Computed values

1. Ni2SeS3 [#164], 2D form, 1-layer: optB88-vdW electron affinity 5.32 eV
2. Y2O3, (001) film, about 13 Å thick, with Gd for the outermost Y: HISS electron affinity 1.20 eV
3. RbLiPdF6 [#149], (11-20)-oriented surface, thickness t = 10.5 Å: DFT (r2SCAN) electron affinity 7.40 eV
4. Sr2OsH6 [Fm-3m], (110) surface, 5.3 Å film: AM05 electron affinity 0.74 eV
5. NaTl2CrCl6 [#164], (11-20)-oriented surface, thickness t = 13.8 Å: r2SCAN+rVV10 electron affinity 4.34 eV
6. MoTe2 [P-6m2], sheet, 2 layers: rVV10 electron affinity 3.99 eV [measured: MoTe2 (P63/mmc): electron affinity 4.14 eV (film, 5.6 nm, UPS valence edge combined with the Tauc gap)]
7. Na2Li2PbSb2, (10-11) film, about 8 Å thick (on the ordered crystal's own axes): TM electron affinity 3.30 eV
8. HfGeSi2O8 [#35], (010)-oriented surface, thickness t = 9.5 Å: DFT (PBEsol) electron affinity 4.71 eV
9. SnPO3F [#14], 2D form, 2-layer slab: r2SCAN+rVV10 electron affinity 2.75 eV
10. InSe2, neutral Se vacancy (next to 3 In) in a sheet, simulation box of 24 atoms: HSEsol (remark: doubtful) electron affinity 6.16 eV
11. RbAgS3, (001) film, about 10 Å thick (on the ordered crystal's own axes), with Te for the outermost S: sX-LDA electron affinity 3.44 eV
12. LaScO3 [#11], (001)-oriented surface, thickness t = 12.8 Å: hybrid DFT (HSE06) electron affinity 1.38 eV
13. GaAl4P4As [Imm2], (100) surface, 5.8 Å film: DFT (r2SCAN) electron affinity 5.02 eV
14. PbS2, (010) slab, ~10 Å thick, outermost Pb replaced by Sn: N12-SX electron affinity 3.42 eV
15. AcFBrI, sheet: hybrid DFT (HSE06) (remark: doubtful) electron affinity 2.66 eV
16. CdBiS2Cl [#12], (110)-oriented surface, thickness t = 11.3 Å: hybrid DFT (HSE06) electron affinity 3.67 eV
17. Y2PdAs2 [#186], (11-20)-oriented surface, thickness t = 8.5 Å: rMS-RPBEl electron affinity 3.36 eV
18. TiSn3S2Se6, 2D form: AM05 electron affinity 5.90 eV
19. Cd4ZnS4Te [#160], (11-20)-oriented surface, thickness t = 6.2 Å: HISS+SOC electron affinity 3.57 eV
20. InAu2SbBi2 [#160], (11-20)-oriented surface, thickness t = 4.7 Å: DFT (r2SCAN) electron affinity 4.09 eV
21. InGa3N2Sb2 [Cm], (010) surface, 7.6 Å film: DFT (r2SCAN) electron affinity 4.00 eV
22. SrAuP [P213], (001) surface, 9.8 Å film: HISS electron affinity 3.45 eV
23. Pb3CdSSe3 [#44], 2D form, 2-layer slab: optB86b-vdW (remark: doubtful) electron affinity 3.88 eV
24. AcCuF6 [#166], (11-20)-oriented surface, thickness t = 10.7 Å: DFT (r2SCAN) electron affinity 7.86 eV